Simulation summary

We ran r2SCAN on orthorhombic PtBaAs₂ (Cmcm, #63) and found that its mean atomic volume is 23.5 Å^3/atom.
As measured, Bi12GeO20 (I23) has a volume of 15.82 Å³/atom (diffraction). When sillenite Bi₁₂GeO₂₀ is calculated with r2SCAN, the mean atomic volume is 16.0 Å^3/atom.
We ran r2SCAN on HfTi2C2 (R-3m) and found that its mean atomic volume is 13.2 Å^3/atom.
When a random alloy of Co1.5Fe0.5B (I4/mcm) is calculated with r2SCAN, the mean atomic volume is 8.7 Å^3/atom.
We ran r2SCAN+rVV10 on monoclinic WVTe₄ (Cm, #8) and found that its mean atomic volume is 25.0 Å^3/atom.
When a chemically disordered alloy of Ni₀.₆₂₅Cu₀.₃₇₅O (Fm3̄m, #225) is calculated with r2SCAN+U, the mean atomic volume is 9.3 Å^3/atom.
We ran r2SCAN+rVV10 on BiPaSe4 (P2/m) and found that its mean atomic volume is 30.6 Å^3/atom.
We ran r2SCAN on a chemically disordered alloy of Cr₀.₂₅Ta₀.₇₅B₂ (P6/mmm, #191) and found that its mean atomic volume is 8.9 Å^3/atom.
We ran r2SCAN+rVV10 on a random alloy of Ba0.733Sr0.267S3 (P-421m) and found that its mean atomic volume is 23.9 Å^3/atom.
We ran r2SCAN+rVV10 on triclinic DyPSe₃S (P1̄, #2) and found that its mean atomic volume is 26.5 Å^3/atom.
When monoclinic Mn₇BiO₁₂ (Cm, #8) is calculated with r2SCAN+U, the mean atomic volume is 10.5 Å^3/atom.
When monoclinic YErSm₂P₄ (P2/m, #10) is calculated with r2SCAN, the mean atomic volume is 23.5 Å^3/atom.